AlCo2Na3O6 (P-3m1, #164) was studied in r2SCAN+U, where its bulk modulus equals 156 GPa.
Within r2SCAN+D4, Cu2SiSe3 (P31) is found to have a bulk modulus of 74 GPa.
L10 AuCu (P4/mmm, #123) was studied in DFT (r2SCAN), where its bulk modulus equals 158 GPa. Measurements on AuCu (alloy, Fm-3m) find a bulk modulus of 163 GPa ((C11+2C12)/3 from measured elastic constants).
SnAl4Sb2Te (I-42m, #121) was studied in r2SCAN+rVV10, where its bulk modulus equals 53 GPa.